A 2D sheet of VOCl was studied in DFT-PBE, where its magnetic moment equals 0.67 Bohr magnetons per atom.

Within DFT (LDA), CoPt2Fe (P4/mmm) (on the lattice of CoNi2Fe) is found to have a magnetic moment of 0.99 Bohr magnetons per atom.

orthorhombic Fe6Co5Pt intermetallic (Pmmm) was studied in rSCAN, where its magnetic moment equals 2.29 Bohr magnetons per atom.

Within DFT-PBEsol, rhombohedral NdOF (R-3m) (-4.5% (0001) biaxial strain, out-of-plane dimension fixed) is found to have a magnetic moment of 1.00 Bohr magnetons per atom.

tetragonal chromium copper germanide (Cr5Cu4Ge4) (I4/m) was studied in DFT-PBE, where its magnetic moment equals 0.58 Bohr magnetons per atom.

tetragonal vanadium niobium oxide (VNbO4) (I-4m2) (uniaxial strain ε = -2.25% along [001]) was studied in DFT-PBE, where its magnetic moment equals 0.31 Bohr magnetons per atom.

Within DFT-PBE, cubic Co (Fd-3m) is found to have a magnetic moment of 1.69 Bohr magnetons per atom. Experiment gives Co (close-packed) a saturation moment per atom of 1.7 μB.

Within PW91, trigonal manganese niobium arsenide (MnNbAs2) (P-3m1) (biaxially strained by -2% in the (0001) plane) is found to have a magnetic moment of 0.51 Bohr magnetons per atom.

Within DFT-PBE, MoFeNi2P2 (Amm2) is found to have a magnetic moment of 0.32 Bohr magnetons per atom.

KNiZr2F11 (P-1) was studied in DFT (r2SCAN), where its magnetic moment equals 0.13 Bohr magnetons per atom.

cubic double perovskite Sr2MnWO6 was studied in HSEsol, where its magnetic moment equals 0.50 Bohr magnetons per atom.

TmAg2B2C (I4/mmm) (on the lattice of TmNi2B2C) was studied in DFT-PBE, where its magnetic moment equals 0.23 Bohr magnetons per atom.

Within DFT-PBE, tetragonal manganese titanium oxide (MnTi2O4) (I-4m2) (in the unit cell of MnCr2O4) is found to have a magnetic moment of 0.10 Bohr magnetons per atom.

Within vdW-DF, CoPd (P4/mmm) is found to have a magnetic moment of 1.08 Bohr magnetons per atom. When CoPd (Fm-3m) is measured, the saturation moment per atom is 1.16 μB (extrapolated to 0 K and infinite field, magnetic induction).

hexagonal niobium molybdenum vanadium sulfide (NbMo2VS8) (P-6m2) was studied in PBE+D3(BJ), where its magnetic moment equals 0.07 Bohr magnetons per atom.

Within DFT-PBE, tetragonal Mn4Co4CN (P4/mmm) is found to have a magnetic moment of 1.43 Bohr magnetons per atom.

tetragonal barium tantalum titanium oxide (Ba3TaTi2O9) (P4/mmm) (uniaxial strain ε = -3% along [100]) was studied in revPBE, where its magnetic moment equals 0.02 Bohr magnetons per atom.

tetragonal Ti6Fe7Ga16 intermetallic (I4/mmm) was studied in DFT-PBE, where its magnetic moment equals 0.05 Bohr magnetons per atom.

hexagonal Ca3TiCAs2 (P-6m2) was studied in PW91, where its magnetic moment equals 0.16 Bohr magnetons per atom.

Within DFT-PBE, monoclinic chromium manganese vanadium oxide (CrMnV2O8) (C2/m) (biaxially strained by +1% in the (001) plane) is found to have a magnetic moment of 0.58 Bohr magnetons per atom.

Within DFT-PBEsol, LiMn2O3 (C2/c) (+3% biaxial strain in the (100) plane, other dimensions held) (remark: not the ground state) is found to have a magnetic moment of 1.39 Bohr magnetons per atom.

AuFeOTe (Cmme) was studied in DFT-PBE, where its magnetic moment equals 0.00 Bohr magnetons per atom.

Within LAK, ilmenite-type MnGeO3 (R-3) (at a pressure of 10 GPa) is found to have a magnetic moment of 0.00 Bohr magnetons per atom.

Within WC, Ni is found to have a magnetic moment of 0.62 Bohr magnetons per atom. In the lab, it shows a saturation moment per atom of 0.604 μB (fcc, 0 K).

Within DFT (r2SCAN), cubic manganese telluride (MnTe2) (Fd-3m) is found to have a magnetic moment of 1.03 Bohr magnetons per atom.

Within DFT-PBEsol, tetragonal MnFePd6 intermetallic (P4/mmm) (in the unit cell of MnFeNi6) is found to have a magnetic moment of 0.99 Bohr magnetons per atom.

orthorhombic Co2PtPd3Ni6 intermetallic (Pmm2) was studied in DFT-PBE, where its magnetic moment equals 0.78 Bohr magnetons per atom.

tetragonal Fe2Pt3Ni3 intermetallic (P4mm) was studied in DFT-PBE, where its magnetic moment equals 1.15 Bohr magnetons per atom.

Within DFT-PBE, orthorhombic hafnium molybdenum titanium oxide (HfMoTiO6) (Imm2) is found to have a magnetic moment of 0.22 Bohr magnetons per atom.

cubic cobalt copper rhodium oxide (CoCuRh4O8) (F-43m) (uniaxial strain ε = -1.5% along [001]) was studied in DFT-PBEsol, where its magnetic moment equals 0.25 Bohr magnetons per atom.

Within LDA (VWN), Pt3Fe (Cmmm) (+3% biaxial strain in the (001) plane) is found to have a magnetic moment of 0.98 Bohr magnetons per atom. As measured, unstrained Fe0.25Pt0.75 (alloy, Fm-3m) has a saturation moment per atom of 0.94 μB (4.2 K, magnetization).

monoclinic magnesium cadmium copper oxide (MgCdCu2O4) (Pm) (under +2.4% shear between [010] and [100]) was studied in DFT (r2SCAN), where its magnetic moment equals 0.25 Bohr magnetons per atom.